Simulation summary

At the r²SCAN level, Re2PtC (P-6m2) shows a calculated VBM–CBM gap of 0.0 eV. According to GGA-PBEsol, NaMgZn3P3 (R3m) has a calculated VBM–CBM gap of 0.9 eV. At the DD-RSH-CAM with spin-orbit coupling level, RbCsS (P4/nmm) shows a calculated VBM–CBM gap of 4.3 eV. At the HSE level, TlCaSbTe3 (C2/m) shows a calculated VBM–CBM gap of 0.9 eV. According to r²SCAN, Hf2UC3 (Immm) has a calculated VBM–CBM gap of 0.0 eV. According to evGW0, VMg2N3 (Cc) has a calculated VBM–CBM gap of 4.0 eV. According to DD-r2SCANH with spin-orbit coupling, MoRb3O4F (R3m) has a calculated VBM–CBM gap of 8.7 eV. At the evGW0 level, VTl3Se4 (I-43m) shows a calculated VBM–CBM gap of 2.7 eV. At the r²SCAN level, Li4O(O2) (C2/m) shows a calculated VBM–CBM gap of 3.7 eV. According to r2SCAN+rVV10, InLiGeS4 (Pc) has a calculated VBM–CBM gap of 2.9 eV. At the r²SCAN level, InNaO2 (P63/mmc) shows a calculated VBM–CBM gap of 2.6 eV. Experiment gives InNaO2 (R-3m) a band gap of 3.9 eV (powder). According to evGW0, BN (P-6m2) has a calculated VBM–CBM gap of 6.4 eV. In the lab, it shows an optical gap of 6.04 eV (deep-UV cryogenic micro-photoluminescence of the exciton). At the r²SCAN level, SrPbC2O6 (R3m) shows a calculated VBM–CBM gap of 3.7 eV. According to r²SCAN, PdAg4Zn4In (P4mm) has a calculated VBM–CBM gap of 0.0 eV. At the HSE level, IrAs3 (Im-3) shows a calculated VBM–CBM gap of 0.8 eV. According to HSE, theta-Al2O3 has a calculated VBM–CBM gap of 6.6 eV. As measured, it has a band gap of 7.4 eV (θ).